DFT (PBE) predicts that BaSrAs2 (P212121) has a magnetic moment of 0.00 μB per atom.
r2SCAN meta-GGA gives hexagonal CuTiSi (P-62m) a shear modulus G of 100 GPa and a Young's modulus of elasticity of 246 GPa.
r2SCAN meta-GGA predicts that hexagonal potassium osmate (P-62m) has a magnetic moment of 0.29 μB per atom.
r2SCAN meta-GGA gives orthorhombic Ni2Fe2KAs4 (Pmma) a largest local moment of 2.77 Bohr magnetons, a volume magnetization μ0M of 0.00 T, an unsigned degree of spin polarisation at EF of 0.0 % and an energy by which FM order is favored over the best competing order of -291 meV per magnetic atom.
DFT (PBE) gives UCuP2 (I4/mmm) a magnetic moment of 0.47 μB per atom. As measured, it has a saturation moment per atom of 0.245 μB (single crystal, magnetisation).
r2SCAN+D4 predicts that triclinic Si3H3OBr7·H2O (P1) has a density ρ of 2.83 g/cm3.
r2SCAN meta-GGA gives orthorhombic TaLu3O7 (Amm2) a volume of 12.8 Å^3/atom.
PET-OMat, anharmonic (SCPH) (on a structure that the potential relaxed and DFT didn't) gives cubic manganese hexafluorozirconate (temperature: 300) a lowest static mode wavenumber in the superlattice at 300 K from SCPH using a machine-learned force field of 34 cm-1, a static frequency of the softest cell-doubling mode at 300 K (SCPH, machine-learned potential) of 34 cm-1, a σ^A(300 K) from SCPH using an ML potential of 0.29, a vibrational free energy at 300 K from SCPH with a machine-learned potential of 1.1 meV atom⁻¹ and a dynamical stabilization temperature (SCPH, machine-learned potential) of 0.0 K.
DFT (PBE) predicts that pyrite-type OsS2 (Pa-3) has an enthalpy of formation of -0.37 eV atom⁻¹. When it is measured, the formation enthalpy is -145 kJ/mol (cubic, 298 K).
r2SCAN+rVV10 predicts that tetragonal Mn2ThC (P4/nmm) has a volume of 17.0 Å^3/atom.
r2SCAN meta-GGA predicts that KTeF7 (Cmcm) has a density ρ of 2.49 g/cm3 and a cohesive energy (E_coh) of 3.37 eV atom⁻¹.
HSE06 hybrid DFT gives orthorhombic Sc3PS2Br2 (Immm) a calculated band-gap energy of 1.36 eV.
HSE06 hybrid DFT gives monoclinic Zr3I5Cl (P21/m) a calculated band-gap energy of 0.38 eV.
r2SCAN meta-GGA gives orthorhombic GaPtIrNpSi (Cmme) a magnetic moment of 0.00 μB per atom.
r2SCAN meta-GGA predicts that LiMn2As2 (Immm) has a magnetic moment of 0.00 μB per atom.
r2SCAN meta-GGA predicts that Ba2V3O9 (P21) has an enthalpy of formation of -2.96 eV atom⁻¹.
HSE06 hybrid DFT gives tetragonal HfAsO4Cl (P4/n) a calculated band-gap energy of 6.16 eV.
r2SCAN meta-GGA predicts that orthorhombic Cu3CaBaO5 (Cmmm) has a largest local moment of 0.50 Bohr magnetons, a volume magnetization μ0M of 0.00 T and an energy by which FM order is favored over the best competing order of -70 meV per magnetic atom.
r2SCAN+rVV10 gives tetragonal Ta2CeBa2N6 (I4/mmm) a density ρ of 8.25 g/cm3, a ΔE vs. competing phases of -71 meV atom⁻¹ and a cohesive energy (E_coh) of 6.48 eV atom⁻¹.
r2SCAN meta-GGA gives monoclinic MgAgF5 (C2/c) an enthalpy of formation of -2.29 eV atom⁻¹.
r2SCAN meta-GGA predicts that orthorhombic AlPd2Eu (Cmcm) has a magnetic moment of 1.75 μB per atom.
r2SCAN meta-GGA gives tetragonal Ti5GeSb2 (I4/mcm) an enthalpy of formation of -0.66 eV atom⁻¹.
r2SCAN meta-GGA predicts that triclinic NbAlEuKO6 (P1) (remark: the magnetic order is undecided) has a largest local moment of 6.11 Bohr magnetons, a volume magnetization μ0M of 0.61 T, an unsigned degree of spin polarisation at EF of 99 % and an energy by which FM order is favored over the best competing order of 3 meV per magnetic atom.
r2SCAN meta-GGA gives tetragonal SnPtRhMn (I-4m2) a magnetic moment of 1.11 μB per atom.